Simulation summary

[HSE06 with spin-orbit coupling] Ga2AlN3 (space group Cmc2_1, orthorhombic): CB-edge spin splitting Δ_c from HSE06 = 0.000 meV, HSE06+SOC band gap = 3.85 eV, uniaxial share of the spin texture around the valence band maximum, calculated with HSE06 = 98 %, valence-band-edge spin splitting calculated with HSE06 = 0.000 meV, linear-in-k spin-splitting parameter of the valence band edge from HSE06 = 0.12 eV Å, HSE06 k-linear spin-splitting coefficient at the CBM = 0.01 eV Å [measured: Ga2AlN3 (alloy, P63mc): band gap = 4.09 eV (film, photoluminescence peak)]
[HSE06 with spin-orbit coupling] AuPS4 (space group P-1): CB-edge spin splitting Δ_c from HSE06 = 0.000 meV, HSE06+SOC band gap = 1.81 eV, valence-band-edge spin splitting calculated with HSE06 = 0.000 meV, linear-in-k spin-splitting parameter of the valence band edge from HSE06 = 0.00 eV Å, HSE06 k-linear spin-splitting coefficient at the CBM = 0.00 eV Å, direct–fundamental bandgap difference ΔE_g in HSE06 with SOC = 0.47 eV